DFT-HSE06 run on CdSb (Pbca) finished: atomic volume = 29.4 Å³/atom; vs experimental value: volume = 28.46 Å³/atom (diffraction)
PET-OMat (a learned potential that was trained on PBE), at its own relaxed structure and not DFT's run on half-Heusler MnPtSn finished: atomic volume = 20.0 Å³/atom; vs experimental value: volume = 20.47 Å³/atom (diffraction)
r²SCAN+rVV10 run on CsCl-type CuSc finished: atomic volume = 16.8 Å³/atom; vs experimental value: volume = 17.26 Å³/atom (diffraction)
DFT-PBE run on CdCu3O12Ti4 (Im-3) finished: atomic volume = 10.3 Å³/atom; vs experimental value: volume = 10.09 Å³/atom (diffraction)
r²SCAN0 run on InLa4S9Sb (P41212) finished: atomic volume = 25.3 Å³/atom; vs experimental value: volume = 24.90 Å³/atom (293 K, diffraction)
DFT-r2SCAN run on OsTe2 (Pa-3) finished: atomic volume = 22.3 Å³/atom; vs experimental value: volume = 21.81 Å³/atom (diffraction)
rev-vdW-DF2 run on tiemannite (HgSe) finished: atomic volume = 30.0 Å³/atom; vs experimental value: volume = 28.15 Å³/atom (diffraction)
DFT (LDA) run on fluorite CdF2 (Fm-3m) finished: atomic volume = 12.4 Å³/atom; vs experimental value: volume = 13.03 Å³/atom (diffraction)
MS2 run on CsCu2I3 (Cmcm) finished: atomic volume = 35.1 Å³/atom; vs experimental value: volume = 35.30 Å³/atom (diffraction)
MACE-MPA-0 (a learned potential that was trained on PBE), at its own relaxed structure and not DFT's run on NbPt3 (P21/m) finished: atomic volume = 16.0 Å³/atom; vs experimental value: volume = 15.35 Å³/atom (diffraction)
RPBE run on cubic NSc finished: atomic volume = 11.7 Å³/atom; vs experimental value: volume = 10.94 Å³/atom (diffraction)
SCAN run on monoclinic GaTe (C2/m) finished: atomic volume = 31.5 Å³/atom; vs experimental value: volume = 29.94 Å³/atom (diffraction)
DFT-PBE run on monoclinic LaO4P finished: atomic volume = 13.2 Å³/atom; vs experimental value: volume = 12.79 Å³/atom (diffraction)
r²SCAN+rVV10 run on Ti4O7 (P-1) finished: atomic volume = 10.5 Å³/atom; vs experimental value: volume = 10.57 Å³/atom (diffraction)
revPBE+D3 run on Cl5Ta (C2/m) finished: atomic volume = 26.3 Å³/atom; vs experimental value: volume = 26.38 Å³/atom (193 K, diffraction)
PBE0 run on marokite (CaMn2O4) finished: atomic volume = 10.9 Å³/atom; vs experimental value: volume = 10.91 Å³/atom (300 K, diffraction)
DFT (LDA) run on Ba3NiO9Ta2 (P-3m1) finished: atomic volume = 12.9 Å³/atom; vs experimental value: volume = 13.53 Å³/atom (diffraction)
DFT-PBE run on InVO4 (Cmcm) finished: atomic volume = 14.1 Å³/atom; vs experimental value: volume = 13.53 Å³/atom (diffraction)
HSEsol run on AgO3Sb (Fd-3m) finished: atomic volume = 13.3 Å³/atom; vs experimental value: volume = 13.44 Å³/atom (298 K, diffraction)
DFT-r2SCAN run on rock-salt IRb (Fm-3m) finished: atomic volume = 51.0 Å³/atom; vs experimental value: volume = 49.21 Å³/atom (diffraction)
HSEsol run on Sr2InNbO6 (P21/c) finished: atomic volume = 13.0 Å³/atom; vs experimental value: volume = 13.36 Å³/atom (diffraction)
HSEsol run on La3Si2 (P4/mbm) finished: atomic volume = 27.4 Å³/atom
DFT-r2SCAN run on α-BLiO2 finished: atomic volume = 9.2 Å³/atom; vs experimental value: volume = 9.26 Å³/atom (diffraction)
revPBE+D3 run on Heusler NbNi2Sn finished: atomic volume = 14.2 Å³/atom; vs experimental value: volume = 14.58 Å³/atom (diffraction)
PBE0 run on O2Sr (I4/mmm) finished: atomic volume = 13.9 Å³/atom; vs experimental value: volume = 13.76 Å³/atom (diffraction)
PBE0 run on TeYb (Fm-3m) finished: atomic volume = 32.8 Å³/atom; vs experimental value: volume = 32.25 Å³/atom (diffraction)
optB86b-vdW run on O6RbTe2Y (Pnma) finished: atomic volume = 17.5 Å³/atom; vs experimental value: volume = 17.90 Å³/atom (298 K, diffraction)
r²SCAN+D3 run on Rb2CuCl4 (Cmce) finished: atomic volume = 27.7 Å³/atom; vs experimental value: volume = 28.70 Å³/atom (diffraction)
DFT-HSE06 run on tetragonal Na3PS4 (P-421c) finished: atomic volume = 21.6 Å³/atom; vs experimental value: volume = 21.44 Å³/atom (300 K, diffraction)
BLYP run on CeRhAs (Pnma) finished: atomic volume = 21.9 Å³/atom; vs experimental value: volume = 19.92 Å³/atom (diffraction)
MS2 run on CsGeB3O7 (Pna21) finished: atomic volume = 13.8 Å³/atom; vs experimental value: volume = 13.69 Å³/atom (293 K, diffraction)
DFT-HSE06 run on CuHgO6Se2 (P21/c) finished: atomic volume = 15.5 Å³/atom; vs experimental value: volume = 14.51 Å³/atom (293 K, diffraction)